At the PET-OMat-S (machine-learned potential) level, B3 N4 Sc1 (R3m) (P = 3 GPa) shows a volume per atom of 8 A^3/atom.
At the rSCAN level, C1 Cr1 N1 Nb1 (P3m1) shows a volume per atom of 10 A^3/atom.
According to SevenNet-0 (machine-learned potential), ZrHfS4 (P4/mmm) has a volume per atom of 20 A^3/atom.
According to SevenNet-l3i5 (machine-learned potential), Sc2TiAlO6 (Fm-3m) has a volume per atom of 11 A^3/atom.
At the MACE-MPA-0 (machine-learned potential) level, Hf1 S8 Zr3 (Pmmm) shows a volume per atom of 20 A^3/atom.
According to DFT (LDA), Bi2 Ge1 Te4 (R-3m) has a volume per atom of 30 A^3/atom. Measurements on it find a volume of 29.61 Å³/atom (diffraction).
At the Buckingham (force field) level, anatase (TiO2) (under biaxial strain of -2% in the (001) plane) shows a volume per atom of 11 A^3/atom. When unstrained TiO2 (I41/amd) is measured, the volume is 12.01 Å³/atom (diffraction).
At the SevenNet-l3i5 (machine-learned potential) level, Co2 Li3 O6 V1 (C2/m) (under uniaxial strain of -2% in the [010] direction) shows a volume per atom of 9 A^3/atom.